First-principles data

Within r2SCAN meta-GGA, Zn5O4F2(010) surface (space group No. 31) is found to have an ionization potential of 7.29 eV.
strontium gallium tantalate (space group No. 87) was studied in r2SCAN meta-GGA, where its volume per atom equals 12.3 A^3/atom. In the lab, it shows a volume of 12.27 Å³/atom (298 K, diffraction).
Within r2SCAN meta-GGA, AgInSi2O6 (space group No. 15) is found to have a mass density of 5.21 g/cm³, a decomposition energy ΔEd (compound minus competing phases) of 17 meV atom⁻¹ and a cohesive energy Ec of 5.44 eV/atom.
Within r2SCAN meta-GGA, BaRe2P2 (space group I4/mmm) is found to have a B0 of 103 GPa.
Zr2ZnC(10-10) surface (space group No. 194) was studied in r2SCAN meta-GGA, where its workfunction equals 3.25 eV.
Within r2SCAN meta-GGA, ScNi4Si (space group P-6m2) is found to have a heat of formation of -0.48 eV/atom.
LaPd3Si (space group No. 99) was studied in r2SCAN meta-GGA, where its mass density equals 8.58 g/cm³, its cohesive energy Ec equals 5.09 eV/atom and its DOS at the Fermi level equals 0.548 per eV per atom.
CF-type monocalcium aluminate(001) surface was studied in r2SCAN+rVV10 (remark: about 2.4 eV less on a face of like energy), where its ionisation potential from a semi-local functional equals 6.92 eV and its EA (semi-local DFT) equals 1.46 eV.
YSiTe3 (space group No. 148) was studied in r2SCAN+rVV10, where its heat of formation equals -0.91 eV/atom.
Nb5Co(131) surface (space group No. 65) (treated as non-magnetic) was studied in r2SCAN meta-GGA, where its workfunction equals 4.36 eV.
Within r2SCAN meta-GGA, RbInHfO4 (space group No. 11) is found to have a volume per atom of 17.4 A^3/atom.
Within a search for hops corrected in HSE06 (with a learned potential, which alone relaxed some or all structures), Na2MgCl4 (space group No. 227) (ion: Mg, by: vacancy, directions: 1) (remark: here with no correction for the supercell's size) is found to have an Em(V_Mg) along the lowest-barrier path (HSE06) of 0.52 eV.
molybdenum monocarbide(100) surface (space group No. 198) was studied in r2SCAN meta-GGA, where its workfunction equals 3.46 eV. In experiments on MoC (phase not stated), the work function is 3.8 eV.
Ca2HfTiO6 (space group No. 146) was studied in DD-r2SCANH with spin-orbit coupling, where its computed energy gap equals 6.66 eV.
Li2MgAl2S5 (space group No. 4) was studied in DD-r2SCANH, where its computed energy gap equals 6.10 eV.
CsHf4O7N (space group No. 15) was studied in r2SCAN meta-GGA, where its B0 equals 55 GPa.